SnAsS3 [No. 12] / evGW0@r2SCAN / theoretical band gap: 1.88 eV
BaAl2Hf2O8 [P-3] / HSE06 / electron effective mass: 0.50 m_e
Sc5SeP4 [No. 166] / GGA-PBEsol / elastic constant C33: 164.8 GPa / elastic constant C44: 82.03 GPa / Poisson's ratio (Hill average): 0.228 / longitudinal speed of sound in a polycrystal: 7.007 km/s / transverse speed of sound in a polycrystal: 4.159 km/s / elastic Debye temperature: 519.2 K
Sc4RhCo2Zn [R-3m] / r2SCAN+rVV10 (remark: doubtful: a missing or small moment may come from starting with too little spin, or none) / density of states within about 0.2 eV of the Fermi level: 0.475 states/eV per atom
Al4N3As [No. 8] / WC (remark: doubtful: it includes the strain energy of another functional's geometry) / formation energy: -0.87 eV/atom
MoTe2 [No. 186] / rev-vdW-DF2 / volume: 24.9 Å³/atom [measured: MoTe2 (P63/mmc): volume 24.96 Å³/atom (diffraction)]
MgCdScN [R3m] / HSE06 / density of states within about 0.4 eV of the Fermi level: 0.370 states/eV per atom
FeB-type TiSi [Pnma], +3% shear strain between [010] and [001] / r²SCAN / density of states within about 0.2 eV of the Fermi level: 0.280 states/eV per atom / energy relative to the unstrained cell: 4.155 meV/atom / shear stress: 2.990 GPa
Nb2CoRu3 [No. 65] / r²SCAN / formation energy: -0.18 eV/atom
NaSr2Fe2N3 [C2/c], -4.5% uniaxial strain along [100], other dimensions held / GGA-PBEsol (remark: doubtful: the gap is so narrow that the bands may be inverted) / hole mass (harmonic mean over directions): 0.877 m_e
Zr3Pt2Si4 [C2/m], +1.5% biaxial strain in the (010) plane / HSE06 / density of states within about 0.2 eV of the Fermi level: 0.196 states/eV per atom
Zr3Se [No. 63] / MACE-MPA-0 (machine-learned potential) / formation energy: -0.70 eV/atom
TiPt2S2Se4 [No. 164], +2% (0001) biaxial strain / r2SCAN+D3(BJ) / density of states within about 0.2 eV of the Fermi level: 0.311 states/eV per atom / energy relative to the unstrained cell: 8.120 meV/atom / mean in-plane stress, positive in tension: 3.164 GPa
BeZn3TeS3 [Amm2] / GGA-PBEsol / volume: 19.9 Å³/atom
Li2BaCrO4 [I-42m] / LC-ωPBE / theoretical band gap: 9.14 eV
Y3AlTe6 [R-3], at 4 GPa / HSE06 / theoretical smallest direct gap: 1.596 eV